DFT results

Compound  Symmetry  Case  lab value  Theory  Remark  Result
hexagonal Mn1 Pt3 (0001) surface  P6₃/mmc  9.0 Å film  -  DFT (PBEsol)  -  electron work function 5.37 eV
rhombohedral Mo7 Ti1  R3̄m  neutral titanium-on-molybdenum antisite (TiMo) (site 2 of 3), 32-atom cell  -  DFT (r2SCAN)  -  density of states within about 0.4 eV of the Fermi energy 0.564 states/eV per atom
tetragonal Hf1 Mg1 Sc14  P4/mmm  neutral scandium vacancy defect (VSc) (site 3 of 5), 32-atom cell, from the pure elements  -  DFT (r2SCAN)  -  formation enthalpy 1.94 eV
orthorhombic In2 Pd1 Zr1 (001) surface  Cmcm  3.5 Å film  -  DFT (PBEsol)  -  surface formation energy 1.61 J m⁻²
VPtSe3Te  Pm  sheet, 1 layer  -  rVV10  -  density of states within about 0.2 eV of the Fermi energy 0.416 states/eV per atom; spin polarization near the Fermi level 68.94 %; largest atomic spin magnetic moment 1.037 Bohr magnetons
Heusler TiCo₂Al  Fm3̄m  tantalum at the cobalt position (TaCo), 1 in 16  -  DFT (r2SCAN)  doubtful  a-axis lattice constant 5.860 Å; avg. dopant–NN distance (8 neighbors) 2.638 Å; ΔV/V (per-atom volumes) 3.151 %
monoclinic C2 Hf3 N3 Zr2  Cm  chlorine at the carbon position (ClC) (next to 3 Hf and 3 Zr), 1 in 6  -  rev-vdW-DF2  -  density of states within about 0.4 eV of the Fermi energy 0.267 states/eV per atom
hexagonal Cr6 Ge6 Sc1  P6/mmm  -  -  r2SCAN+rVV10  -  calculated Eg 0.00 eV
cubic Cr1 H6 K3 (110) surface  Fm3̄m  5.9 Å film  -  HSE12s  -  ionization potential 5.07 eV
triclinic Hf2 Pt2 Se3 Te5  P1  iron at the platinum position (FePt) (site 2 of 2), 1 in 4  -  SevenNet-l3i5 (machine-learned potential)  doubtful: it includes the strain energy of another functional's geometry  energy of substitution 0.64 eV
tetragonal Pd3 Ti5  P4/mmm  -  -  DFT (r2SCAN)  -  volume 15.8 Å3/atom
tetragonal Mg2 S1 Te1  I4̄2d  neutral magnesium vacancy defect (VMg), 32-atom cell, from the pure elements  -  DFT (PBEsol)  -  formation enthalpy 3.93 eV
ZrCd  P4/nmm  (110) surface, 8.7 Å film  -  DFT-LDA  -  electron work function 3.97 eV
triclinic Ag4 Hg2 S5 Se3 Sn2  P1  -  -  SevenNet-0 (machine-learned potential)  -  S-wave velocity of the polycrystalline material 1.257 km s⁻¹; Debye temperature ΘD from the average sound velocity 141.4 K
tetragonal H4 N2 Sr1 (110) surface  I4₁/amd  5.8 Å film  -  hybrid DFT (HSE06)  -  calculated minimum direct band gap 3.564 eV
tetragonal Ge1 Ru4 Sn1 Zn2  P4/mmm  lead at the tin position (PbSn), 1 in 4  -  DFT (r2SCAN)  -  energy of substitution 1.51 eV
triclinic F5 Li3 O1 V1  P1  scandium at the vanadium position (Sc_V), 1 in 4  -  DFT (PBEsol)  -  total magnetization of the cell 2 Bohr magnetons; largest atomic spin magnetic moment 0.543 Bohr magnetons
trigonal As2 Au1 La1 Zn1  P3m1  -  -  OFR2  -  calculated Eg 0.00 eV
Rb2NaHoF6  Fm-3m  K substituting for Rb, 1 in 6  -  SCAN+rVV10  doubtful: it includes the strain energy of another functional's geometry  energy of substitution 0.19 eV
monoclinic Cd3 Pb4 S3 Se4  Cm  -  -  DFT (PBEsol)  doubtful: the gap is so narrow that the bands may be inverted  mh* (harmonic average over directions) 0.276 m_e
palmierite-type strontium orthovanadate  -  -  -  vdW-DF3-opt2  -  effective mass of electrons 1.97 m_e
NbS3-I  P-1  Si substituting for S (site 4 of 6), 1 in 24  -  PET-OMat-S (machine-learned potential)  doubtful: it includes the strain energy of another functional's geometry  energy of substitution 2.35 eV
cubic Ba2 Mo1 O6 W1  Fm3̄m  -  -  r2SCAN-L  -  magnetic moment per atom 0.20 μB/atom
tetragonal B1 In2 La1 Ru2  P4/mmm  carbon at the boron position (CB), 1 in 4  -  DFT (PBEsol)  -  density of states within about 0.4 eV of the Fermi energy 0.418 states/eV per atom
orthorhombic Na2 S6 Sn2 Zn1  Fdd2  -  a = 12.951, b = 23.58, c = 7.285 Å (293 K, diffraction, on the paper's own axes)  DFT (r2SCAN)  -  a-axis lattice constant 13.06 Å; b 23.70 Å; c-axis lattice parameter 7.327 Å
tetragonal As1 W1  I4₁md  -  -  MACE-MPA-0 (machine-learned potential)  -  volume 16.0 Å3/atom
hexagonal C4 Ge3 Si1  P6̄m2  neutral germanium vacancy defect (VGe) (site 2 of 2), 32-atom cell  -  r2SCAN+D3(BJ)  -  total magnetization of the cell 4 Bohr magnetons; largest atomic spin magnetic moment 0.522 Bohr magnetons
Ba3NiO4  R-3c  Mn substituting for Ni, 1 in 4  -  PBEsol+DMFT  -  largest long-lived d-shell local moment in the paramagnetic state 4.688 Bohr magnetons; largest instantaneous d-shell moment m_inst 4.721 Bohr magnetons
tetragonal Ca1 Cu1 Ga2 Pt1 (100) surface  P4/nmm  8.5 Å film  -  DFT (PBEsol)  -  surface formation energy 1.13 J m⁻²
TiWMoAl  F-43m  (110) surface, 6.6 Å film  -  SOGGA  -  electron work function 4.55 eV
monoclinic In4 S7 Sc2 Te1  Pm  -  -  GAM  doubtful: it includes the strain energy of another functional's geometry  ΔE_mix vs. R3̄m ScIn₂Te₄ and R3̄m ScIn₂S₄ -3.590 meV/atom
tetragonal C2 Ge7 Sn1  I4̄m2  neutral carbon-on-germanium antisite (CGe) (site 4 of 4), 50-atom cell  -  DFT (PBEsol)  -  density of states within about 0.4 eV of the Fermi energy 0.257 states/eV per atom